Formula	Symmetry	Case	measured	Functional	Remark	Result
ordered TaAs$_{0.5}$P$_{0.5}$	Imm2	(010) facet, 10.2 Å thin film	-	DFT-PBE	-	electron work function 4.67 eV
H$_4$Pb$_2$CuO$_4$Cl$_2$	P4mm	neutral Cl vacancy (4-fold site), vs. pure elements, 26 atoms/cell	-	DFT-PBEsol	-	E$_f$ 2.71 eV
ordered Mg$_{0.8}$Zn$_{0.2}$O	C2/m	(100) facet, 12.9 Å thin film	-	WC	-	E$_{vac}$ − E$_{VBM}$ 4.07 eV
211 MAX phase V$_2$AlC	-	B-for-C substitution, 1 of 8 replaced	-	PBE+rVV10L	doubtful: it includes the strain energy of another functional's geometry	substitution energy 0.73 eV
ordered Ta$_{0.5}$Nb$_{0.5}$C	P-6m2	(11-20) facet, 3.7 Å thin film	-	DFT (LDA)	-	average DOS within approximately ±0.2 eV of the Fermi level 0.309 states/eV per atom
ordered W$_{0.5}$Mo$_{0.5}$Se$_2$	Pmmn	2D form, 2-layer slab	-	optB88-vdW	doubtful	effective mass of electrons 0.93 mₑ
IrCo2Ni	-	(100) film, about 10 Å thick ({100} on the underlying tetragonal axes), with Al for the outermost Co	-	DFT-PBE	-	mean nearest-neighbour distance 2.472 Å; z$_{max}$ − z$_{min}$ of the atomic positions 8.821 Å; substituent–host NN distance in the slab 2.447 Å
LiF	-	(110) facet, 10.1 Å thin film	LiF (Fm-3m): ionisation energy = 12 eV (photoemission threshold, Eg + Ea)	DFT (r2SCAN)	-	E$_{vac}$ − E$_{VBM}$ 7.56 eV
Ni	Fm-3m	-	ordered moment = 0.62 μB (for Ni, neutron scattering)	DFT (r2SCAN)	-	average DOS within approximately ±0.4 eV of the Fermi level 1.204 states/eV per atom; spin polarization ratio near the Fermi energy -75.81 %; largest local magnetic moment (spin contribution) 0.716 μB
LiVO3	R-3	Pb substituting for Li, 25% Pb	-	rSCAN	-	total magnetization of the cell 0.999 μB; largest local magnetic moment (spin contribution) 0.706 μB
Zintl phase NaTl	-	-	volume = 25.97 Å³/atom (diffraction)	PET-OMat-S (machine-learned potential)	-	V/N 28.0 Å³ per atom
rutile HfO$_2$	-	(001) facet, 19.4 Å thin film	-	DFT-PBE	-	surface energy γ 1.73 J m⁻²
Hf$_3$S$_3$Te$_2$Se	P31m	2D form, 1L	-	PBE+D3(BJ)	-	electron affinity χ 4.73 eV
CaFeP2O7	P-1	As substituting for P (site 1 of 2), 1 in 8	-	DFT-PBEsol	-	total magnetization of the cell 16 μB; largest local magnetic moment (spin contribution) 3.376 μB
SrCu$_2$N$_2$	P2/m	(110) facet, 10.0 Å thin film	-	DFT (r2SCAN)	-	theoretical energy band gap 0.00 eV
HgS	P6$_3$mc	As-for-S substitution (site 1 of 2), biaxial ε$_∥$ = +0.75% on (0001), doping level 1/16	-	MACE-MPA-0 (machine-learned potential)	-	substitution energy 0.84 eV
SnMgTiTe$_4$	R3m	2D form, 1L	-	rev-vdW-DF2	doubtful	electron work function 5.08 eV
Si$_2$CGe	P3m1	neutral Ge vacancy, periodic cell with 36 atoms	-	DFT (r2SCAN)	-	average DOS within approximately ±0.4 eV of the Fermi level 0.128 states/eV per atom
wurtzite AlSb	P6$_3$mc	(11-20) facet, 8.7 Å thin film	AlSb (zincblende, F-43m): electron affinity = 3.6 eV (300 K)	LAK	-	electron affinity χ 3.59 eV
ordered W$_{0.5}$Mo$_{0.5}$SeTe	-	2D form	-	revPBE	doubtful	electron affinity χ 4.03 eV
CuRu$_3$	Pm-3m	-	-	DFT (r2SCAN)	-	magnetic moment per atom 0.77 μB/atom
CoCu	-	(11-20) slab, roughly 7 Å in thickness, outermost Co sites occupied by Ni	-	DFT-PBE	-	magnetic moment per atom 0.61 μB/atom
PtNi$_2$	Immm	(100) facet, 6.7 Å thin film	-	DFT-PBEsol	-	average DOS within approximately ±0.2 eV of the Fermi level 1.644 states/eV per atom; spin polarization ratio near the Fermi energy -70.61 %; largest local magnetic moment (spin contribution) 0.872 μB
zincblende HgSe	F-43m	(110) facet, 8.7 Å thin film	-	rSCAN	doubtful: it includes the strain energy of another functional's geometry	surface energy γ 0.18 J m⁻²